{"formula": "CuAg", "sg": "Pm-3m", "xc": "r2SCAN meta-GGA", "cell volume per atom [Å3/atom]": 14.5}
{"formula": "V₂N", "sg": "R-3m", "xc": "PET-OMAD-S (machine-learned potential)", "cell volume per atom [Å3/atom]": 10.3}
{"formula": "ordered W₀.₅Mo₀.₅S₀.₇₅Se₁.₂₅", "sg": "P3m1", "xc": "MACE-MPA-0+D3(BJ) (machine-learned potential)", "cell volume per atom [Å3/atom]": 19.5}
{"formula": "CaF₂", "sg": "Fm-3m", "experiment": "volume 13.59 Å³/atom (298 K, diffraction)", "xc": "PET-OMat-S (machine-learned potential)", "cell volume per atom [Å3/atom]": 14.0}
{"formula": "ordered PbS₀.₅Se₀.₅", "sg": "Pmm2", "xc": "DFT (PBEsol)", "cell volume per atom [Å3/atom]": 27.1}
{"formula": "SrZrO3", "sg": "Imma", "experiment": "SrZrO3 (Pnma): volume 13.79 Å³/atom (diffraction)", "xc": "rev-vdW-DF2", "cell volume per atom [Å3/atom]": 14.2}
{"formula": "4H-SiC", "sg": "P63mc", "case": "at 10 GPa", "experiment": "SiC (R3m) at ambient pressure: volume 10.35 Å³/atom (diffraction)", "xc": "MEAM (force field)", "cell volume per atom [Å3/atom]": 9.9}
{"formula": "Cs2AgBiCl6 double perovskite", "sg": "Fm-3m", "case": "-3.6% biaxial strain in the (111) plane", "experiment": "unstrained Cs2AgBiCl6 (Fm-3m): volume 31.43 Å³/atom (293 K, diffraction)", "xc": "r2SCAN meta-GGA", "cell volume per atom [Å3/atom]": 30.6}
{"formula": "ZrMoCN", "sg": "R3m", "xc": "r2SCAN meta-GGA", "cell volume per atom [Å3/atom]": 11.3}
{"formula": "AlB2-type CaSi2", "sg": "P6/mmm", "experiment": "CaSi2 (P-3m1): volume 22.25 Å³/atom (diffraction)", "xc": "DFT (PBEsol)", "cell volume per atom [Å3/atom]": 19.8}
{"formula": "SiSn", "sg": "Fmmm", "case": "-1.2% biaxial strain in the (010) plane", "xc": "DFT (PBEsol)", "cell volume per atom [Å3/atom]": 27.9}
{"formula": "HfCl₃", "sg": "P-31m", "xc": "vdW-DF-C09", "cell volume per atom [Å3/atom]": 22.8}
{"formula": "AgCuCo", "sg": "I4mm", "case": "under 3 GPa", "xc": "vdW-DF", "cell volume per atom [Å3/atom]": 14.0}
{"formula": "Ag₂Te", "sg": "I4/mmm", "experiment": "Ag2Te (P21/c): volume 22.58 Å³/atom (295 K, diffraction)", "xc": "DFT-LDA", "remark": "doubtful: it relaxed to a cell whose proportions differ from the given one's by over 8%", "cell volume per atom [Å3/atom]": 23.3}
{"formula": "α-Ti₃C₂Si", "experiment": "volume 12.06 Å³/atom (diffraction)", "xc": "DFT (PBEsol)", "cell volume per atom [Å3/atom]": 11.8}
{"formula": "Mg₄ZnCdO₆", "sg": "Pm", "case": "biaxial ε∥ = +0.5%, (001) plane", "xc": "DFT (PBEsol)", "cell volume per atom [Å3/atom]": 10.1}
{"formula": "Al4B4N4As3P", "sg": "P-6m2", "case": "+3% biaxial strain in the (0001) plane", "xc": "r2SCAN+D3(BJ)-ATM", "cell volume per atom [Å3/atom]": 16.5}
{"formula": "ordered Mg₀.₂₅Cd₀.₂₅Zn₀.₅S", "sg": "P3m1", "case": "biaxial ε∥ = +0.75%, (0001) plane", "xc": "r2SCAN meta-GGA", "cell volume per atom [Å3/atom]": 21.9}
{"formula": "Ga3As2Sb", "sg": "P3m1", "xc": "DFT (PBEsol)", "cell volume per atom [Å3/atom]": 24.6}
{"formula": "ZrSiGeO6", "sg": "P2", "xc": "rigid-ion Morse (force field)", "cell volume per atom [Å3/atom]": 19.0}
{"formula": "MgY₂NiAu", "sg": "Cmmm", "xc": "optB86b-vdW", "cell volume per atom [Å3/atom]": 21.5}
{"formula": "Hg₃Zn₃S₅Se", "sg": "P3m1", "xc": "MACE-MPA-0+D3(BJ) (machine-learned potential)", "cell volume per atom [Å3/atom]": 23.1}
{"formula": "Heusler Rh₂CuSn", "experiment": "volume 14.51 Å³/atom (diffraction)", "xc": "DFT (PBE)", "cell volume per atom [Å3/atom]": 15.0}
{"formula": "CaEuTi2O6", "sg": "I-42m", "xc": "MACE-MPA-0 (machine-learned potential)", "cell volume per atom [Å3/atom]": 11.9}
{"formula": "AgCuIn₂", "sg": "Pmm2", "case": "under 16 GPa", "xc": "DFT (PBEsol)", "cell volume per atom [Å3/atom]": 16.2}
{"formula": "Cr₃SnO₈", "sg": "C2/m", "case": "under 3 GPa", "xc": "DFT (PBEsol)", "cell volume per atom [Å3/atom]": 9.9}
{"formula": "Ca₂FeTaO₆", "sg": "P4/mmm", "xc": "DFT (PBEsol)", "cell volume per atom [Å3/atom]": 11.7}
{"formula": "TaWSe₂Te₂", "sg": "P-6m2", "xc": "rev-vdW-DF2", "cell volume per atom [Å3/atom]": 23.6}
{"formula": "Sr₂BiTaO₆", "sg": "P4/mmm", "case": "under 12 GPa", "xc": "SevenNet-l3i5 (machine-learned potential)", "cell volume per atom [Å3/atom]": 14.3}
{"formula": "rokühnite (H₄FeO₂Cl₂)", "case": "biaxial ε∥ = +0.5%, (010) plane", "experiment": "unstrained H4FeO2Cl2 (C2/m): volume 12.06 Å³/atom (diffraction)", "xc": "DFT (PBEsol)", "cell volume per atom [Å3/atom]": 11.9}
{"formula": "ordered Sn₀.₅Si₂.₅C", "sg": "Cm", "case": "biaxial ε∥ = +1.5%, (001) plane", "xc": "r2SCAN meta-GGA", "cell volume per atom [Å3/atom]": 16.7}
{"formula": "ScMg₂TaO₆", "sg": "Pmm2", "xc": "DFT (PBEsol)", "cell volume per atom [Å3/atom]": 14.7}